## monoclinic SnGeSiO6 (space group P2)
GGA-PBEsol results
remark: doubtful
reciprocal of the direction-averaged inverse hole effective mass: 2.377 m_e

## tetragonal GdYN2 (space group P4/mmm)
MACE-MPA-0 (machine-learned potential) results
atomic volume: 15.2 Å^3/atom

## monoclinic ordered In0.5Ga0.5TlSe2 (space group P2/m), +0.5% biaxial strain in the (001) plane
PET-OMAD-S (machine-learned potential) results
atomic volume: 25.3 Å^3/atom

## InS, two-dimensional structure, +1.5% biaxial strain in its plane
revPBE+D3(BJ) results
electron affinity: 4.57 eV

## orthorhombic PdPt2Te3 (space group Cmc21)
GGA-PBEsol results
DOS within ~0.4 eV of EF: 0.544 states/eV per atom

## IrSn4 (space group Ccce), +0.75% biaxial strain in the (001) plane
GGA-PBE results
calculated VBM–CBM gap: 0.00 eV
experimental value: unstrained IrSn4 (I41/acd): band gap = 0 eV (a metal, no gap)

## Cd8S3Te5 (space group P3m1), +2% uniaxial strain along [0001]
PET-OMat-S (machine-learned potential) results
strain energy: 2.122 meV/atom
σ (uniaxial, tension positive): 1.058 GPa

## trigonal NbSiC2 (space group P3m1)
PET-OMat-S (machine-learned potential) results
formation energy: 0.06 eV per atom

## C15 CaPd2, at 4.5 GPa
SevenNet-l3i5 (machine-learned potential) results
remark: without LO-TO splitting
highest Γ-point phonon frequency: 257 cm⁻¹

## MgCd3S2Se2 (space group Amm2)
GGA-PBEsol results
atomic volume: 25.7 Å^3/atom

## TiN
GGA-PBE results
mass density: 5.362 g cm⁻³
avg. NN distance rNN: 2.124 angstrom
unit-cell parameter a: 4.248 angstrom
avg. NN distance at the Ti site (6 neighbors): 2.124 angstrom
experimental value: density = 5.43 g/cm³ (theoretical density), a = 4.246 Å (fcc)

## orthorhombic ordered In0.5Ga0.5As0.5Sb0.5 (space group Pmm2), +2.4% biaxial strain in the (100) plane
GGA-PBEsol results
unit-cell parameter a: 4.220 angstrom
unit-cell edge length b: 4.431 angstrom
length of lattice vector c: 6.271 angstrom
mass density: 5.399 g cm⁻³
avg. NN distance rNN: 2.608 angstrom
shortest center-to-vertex distance in the In coordination polyhedron: 2.688 angstrom

## CdTe, -1.5% biaxial strain in the (001) plane
Stillinger-Weber (force field) results
remark: without LO-TO splitting
highest Γ-point phonon frequency: 173 cm⁻¹
experimental value: unstrained CdTe (F-43m): highest zone-centre phonon = 141 cm⁻¹ (Raman scattering)

## hexagonal ordered Al0.25Ga0.75BNP (space group P-6m2)
PBE+D3(BJ) results
mass density: 3.250 g cm⁻³
avg. NN distance rNN: 1.834 angstrom
unit-cell parameter a: 6.377 angstrom
length of lattice vector c: 6.663 angstrom
avg. NN distance at the P site (3 neighbors): 1.841 angstrom

## cubic perovskite KNbO3, -2.4% uniaxial strain along [111], other dimensions held
GGA-PBEsol results
remark: doubtful: the result may have an error that comes from the set-up or the analysis
electron band mass: 0.38 m_e

## WMoS4 (space group P-3m1)
GFN1-xTB (tight binding) results
atomic volume: 17.3 Å^3/atom

## orthorhombic LiCuVO4
HSE results
net magnetic moment μ: 0.14 Bohr magnetons per atom
experimental value: saturation moment per atom = 0.1643 μB (single crystal, in a saturating field, along c, 1.3 K, pulsed-field magnetisation)

## InSbNAs (space group P3m1)
r2SCAN+rVV10 results
remark: doubtful: the gap is so narrow that the bands may be crossed or inverted
calculated VBM–CBM gap: 0.10 eV

## 3R-MoSe2
rev-vdW-DF2 results
calculated VBM–CBM gap: 0.85 eV
experimental value: MoSe2 (3-layer polytype, R3m): optical gap = 1.4 eV (nanostructure, 2 layers, 4 K, photoluminescence)

## monoclinic Mn2AlSb (space group P21)
PET-OMat-S (machine-learned potential) results
atomic volume: 15.6 Å^3/atom

## tetragonal ordered In0.25Ga0.25Al0.5N (space group P-42m), +1.6% uniaxial strain along [001]
LDA results
reciprocal of the direction-averaged inverse hole effective mass: 0.481 m_e

## CsRbGe2Cl6 (space group Pm), +0.8% uniaxial strain along [100]
revPBE+D3(BJ) results
remark: doubtful
reciprocal of the direction-averaged inverse hole effective mass: 2.304 m_e

## trigonal Al2NP (space group P3m1)
GGA-PBEsol results
remark: without LO-TO splitting
highest Γ-point phonon frequency: 643 cm⁻¹

## orthorhombic YbH2 (space group Pnma), +1% uniaxial strain along [100]
GGA-PBEsol results
remark: without LO-TO splitting
highest Γ-point phonon frequency: 1231 cm⁻¹